crystal; symmetry; system; functional; calculated bandgap [eV]; observed
NaLiNb2O6; R3; +3% biaxial strain in the (11-20) plane; HSE06@PBE; 5.86; -
Li4SrTe2Br2; P4/mmm; -; HSE06@PBE; 3.05; -
Zn2SeTe; R3m; +1% biaxial strain in the (0001) plane; HSE06@PBE; 1.40; unstrained ZnSe0.5Te0.5 (alloy, F-43m): band gap = 2.12 eV
AgInI2; -; sheet, +1.6% uniaxial strain along a shortest lattice vector; HSE06@PBE; 2.80; -
Pb2SSe; R-3m; -; GW (G0W0@PBEsol); 0.61; PbS0.5Se0.5 (alloy, Fm-3m): band gap = 0.33 eV (300 K)
BAlN2; P-4m2; -; HSE03; 4.14; -
TaSi5C6; P3m1; +1% biaxial strain in the (0001) plane; RPBE; 0.00; -
ZrSi5C6; P3m1; -; GGA-PBEsol; 0.90; -
Cd2AsCl; R-3m; -; GGA-PBE; 0.00; -
Y2Ge2O5; P-3m1; at the lattice parameters of Sc2Ge2O5; PBEsol0; 2.37; -
ordered Cd0.5Hg0.5Se0.5Te0.5; P3m1; [0001]–[11-20] shear strain: +6.75%; GGA-PBE; 0.00; -
Co3Ag2Cu; P3m1; +1.6% biaxial strain in the (0001) plane; GGA-PBE; 0.00; -